Computed values

HSEsol gives MnFe5GeGa in Amm2 an average DOS within approximately ±0.4 eV of the Fermi level of 0.404 states/eV per atom, a spin polarization ratio near the Fermi energy of -42.68 % and a maximum atom-resolved spin moment of 3.418 μ_B.
PBEsol predicts that tetragonal SnCu3Pt4 in I4/mmm, tetragonal has a formation energy of -0.28 eV atom⁻¹.
vdW-DF2 gives orthorhombic Au8Sc3Hf3 in Amm2, orthorhombic (remark: doubtful: it includes the strain energy of another functional's geometry) a formation energy of -0.51 eV atom⁻¹.
r2SCAN predicts that the (11-20) surface of NaBeP in P63/mmc (9.2 Å film) has a surface energy per unit area of 1.03 J/m².
mBEEF gives a Cd dopant on a Sb site (Cd_Sb) in tetragonal Sn2LaSb in P4/mmm, tetragonal (1/8 substitution) (remark: doubtful: it includes the strain energy of another functional's geometry) a substitution energy of 0.24 eV.
PET-MAD-S 1.6 (machine-learned potential) gives the (010) surface of MgCd2STe2 in Cm (6.6 Å film) a surface energy per unit area of 0.37 J/m².
AM05 predicts that monoclinic VH4O2I2 in C2/m, monoclinic has a maximum atom-resolved spin moment of 2.749 μ_B.
r2SCAN predicts that the neutral Ba vacancy (V_Ba) (18-fold site) in rhombohedral Cu3Ba3Si2 in R-3m, rhombohedral (32-atom simulation cell) has an average DOS within approximately ±0.4 eV of the Fermi level of 0.326 states/eV per atom.
r²SCAN+SOC predicts that Sr3RhN3 in P63/m has a mean atomic volume of 19.3 Å³/atom.
PET-MAD-S 1.6 (machine-learned potential) gives the (001) surface of Zr2TaGe6 in C222 (20.8 Å film) a surface energy per unit area of 1.45 J/m².
r2SCAN predicts that WRu2Pt in Cmcm has a D_calc of 16.82 g/cm³, an average nearest-neighbor distance ⟨d_NN⟩ of 2.667 angstrom, an a of 5.541 angstrom, a unit-cell edge length b of 9.447 angstrom, a lattice constant c of 4.383 angstrom and a mean Pt–neighbor distance (12 nearest neighbors) of 2.737 angstrom.
AM05 gives cubic SnBa6GeO2 in Fm-3m, cubic a Debye temperature (elastic) of 233.0 K.
DD-PBE0 predicts that an Y dopant on a vanadium site (Y_V) in ilmenite-type VCuO3 in R-3, rhombohedral (1/8 substitution) has a computed largest gap near E_F of 0.485 eV, a computed energy gap between occupied and unoccupied states of 0.000 eV, a total spin magnetic moment of the cell of 2 μ_B and a maximum atom-resolved spin moment of 0.369 μ_B.
r2SCAN gives a Ga dopant on a Si site (Ga_Si) (site 2 of 5) in monoclinic Sn2Si5C6Ge in Cm, monoclinic (Ga doping level: 10%) an a of 11.15 angstrom, a unit-cell edge length b of 3.232 angstrom, a lattice constant c of 10.12 angstrom, a doped-site bond distance d_avg, averaged over the 3 nearest neighbours of 2.020 angstrom and a change in cell volume per atom of 1.183 %.
N12 predicts that neutral antisite Ru on the Ir sublattice (Ru_Ir) in orthorhombic IrRuO4 in Cmmm, orthorhombic (24-atom simulation cell) has an average DOS within approximately ±0.4 eV of the Fermi level of 0.550 states/eV per atom.
PBEsol gives c-BAs a mean high-frequency relative permittivity of 9.873, a mean long-wavelength refractive index of 3.142 and an optical anisotropy Δn (n_e − n_o) of 0.000. Experimentally, BAs (F-43m) has a refractive index of 3.04 (at 908 nm, Fabry-Perot interference).
TPSS predicts that orthorhombic Au2RbAsS4 in I222, orthorhombic (remark: doubtful) has an average electron effective mass of 0.70 m_0.
HSE06 gives a (100) film of V5GaAl2 (about 9 Å thick ({110} on the underlying tetragonal axes), with In for the outermost Al) a computed E_gap of 0.00 eV.
mTASK gives the (010) orthorhombic Cd3Se2Te surface in Fdd2, orthorhombic (19.8 Å thick film) an IP of 5.80 eV.
PET-OMat-S (machine-learned potential) predicts that a Fe dopant on a W site (Fe_W) in ω-WB2 (1/16 substitution) has a substitution energy of 0.68 eV.
LDA gives a Pb dopant on a Sn site (Pb_Sn) in trigonal PtSnHfS6 in P3m1, trigonal (1/4 substitution) (remark: doubtful: it includes the strain energy of another functional's geometry) a substitution energy of 1.37 eV.
v2-sregTM predicts that the (001) cubic CoSe2 surface in Fd-3m, cubic (11.9 Å thick film) has a work function φ of 5.33 eV.
PBEsol predicts that the (110) tetragonal CuAgYLa surface in P4mm, tetragonal (7.5 Å thick film) has an average DOS within approximately ±0.2 eV of the Fermi level of 0.979 states/eV per atom.
r2SCAN gives a Cd dopant on a Tl site (Cd_Tl) (3-fold site) in orthorhombic NbTl3O4 in Imm2, orthorhombic (1/12 substitution) a computed largest gap near E_F of 1.220 eV and a computed energy gap between occupied and unoccupied states of 0.927 eV.
PET-OMAD-S+D3(BJ) (machine-learned potential) predicts that an isolated sheet of monoclinic Zr2Hf3S5Se5 in Cm, monoclinic (1-layer) has a cleavage energy E_cl of 0.69 J/m².
HSE06 gives neutral antisite La on the Ca sublattice (La_Ca) in tetragonal La2CaSbN in P4/mmm, tetragonal (40-atom supercell, elemental reference states) (remark: doubtful: it includes the strain energy of another functional's geometry) a ΔE_f of -0.35 eV.
LDA+U predicts that rhombohedral NiBa4O6 in R-3c, rhombohedral has a computed largest gap near E_F of 1.129 eV and a computed energy gap between occupied and unoccupied states of 1.129 eV.
LDA gives Sn substituting for Al (next to 8 Al and 4 W) in W2RuAl5 in P4/mmm (1 in 20) an average DOS within approximately ±0.4 eV of the Fermi level of 0.650 states/eV per atom.
PET-OMAD-S (machine-learned potential) predicts that tetragonal GaAl3Y2La2 in P-4m2, tetragonal has a compression modulus of 58 GPa.
PBEsol gives an Al dopant on a Cd site (Al_Cd) in orthorhombic CdCu2Ca5 in Fmmm, orthorhombic (1/4 substitution) an a of 11.01 angstrom, a unit-cell edge length b of 11.02 angstrom, a lattice constant c of 14.47 angstrom, a doped-site bond distance d_avg, averaged over the 10 nearest neighbours of 3.343 angstrom and a change in cell volume per atom of -0.416 %.
r2SCAN predicts that NbAu2 in Cmcm has a mean atomic volume of 17.4 Å³/atom. In experiments on NbAu2 (P6/mmm), the volume is 16.89 Å³/atom (diffraction).
MACE-MPA-0 (machine-learned potential) predicts that hexagonal CuNb6P2 in P-62m, hexagonal has a compression modulus of 203 GPa.